DFT results

| crystal | symmetry | case | functional | remark | result | measured |
|---|---|---|---|---|---|---|
| CoCu2Ti | Pmmm | +1.5% strain applied along the [100] axis | PBE | - | net moment 0.09 μB per atom | - |
| Br2O5Sr3V2 | I4/mmm | - | MACE-MPA-0 (machine-learned potential) | doubtful: it relaxed to a cell whose proportions differ from the given one's by over 8% | volume 19.4 Å³ per atom | - |
| Zr2VSe3Te3 | P3m1 | - | PBE+D3(BJ) | - | energy of formation -0.88 eV per atom | - |
| β′-AgZn | - | - | revPBE+D3(BJ) | - | energy of formation -0.07 eV per atom | formation enthalpy = -6.27 kJ/mol (β-brass (B2), 298 K) |
| B3NP2 | P3m1 | - | PET-MAD-S 1.6 (machine-learned potential) | - | energy of formation -0.32 eV per atom | - |
| AlBGa2N4 | Pm | - | LDA | doubtful: it includes the strain energy of another functional's geometry | energy of formation -1.06 eV per atom | - |
| tellurium-I | - | - | PBE | - | volume 34.7 Å³ per atom | volume = 33.77 Å³/atom (diffraction) |
| bridgmanite (magnesium metasilicate) | - | +0.75% strain applied along the [100] axis | PBEsol | - | longest distance from Si to its first shell of neighbours 1.805 Å; mean transverse strain -0.171 % | - |
| TiNbN2 | I41/amd | - | PBEsol | - | density 7.059 g/cm³; mean distance to the nearest neighbour 2.116 Å; lattice constant a 4.299 Å; lattice constant c 8.592 Å; shortest distance from Nb to another atom 2.150 Å | - |
| Ga4InN5 | R3m | - | PET-OMat-S (machine-learned potential) | without LO-TO splitting | top optical phonon 688 cm⁻¹ | - |
| Li2NbO6Ta | R-3 | - | CHGNet 0.3.0 (machine-learned potential) | - | volume 11.1 Å³ per atom | - |
| HfN2Zr | P-6m2 | - | PBE | - | volume 11.9 Å³ per atom | - |
| HfSi4Ta3 | Pm | - | MACE-MPA-0 (machine-learned potential) | - | bulk modulus 185 GPa | - |
| CoDy8Ga3 | P63mc | - | PBE | - | volume 25.1 Å³ per atom | - |
| zirconium silicate | C2 | - | MACE-MPA-0 (machine-learned potential) | - | energy of formation -3.06 eV per atom | ZrSiO4 (phase not stated): formation enthalpy = -2033.4 kJ/mol (298 K) |
| cubic boron arsenide | F-43m | - | LDA | - | calculated band gap 1.11 eV | band gap = 1.82 eV (cubic (zinc blende), single crystal, 300 K, UV-visible absorption) |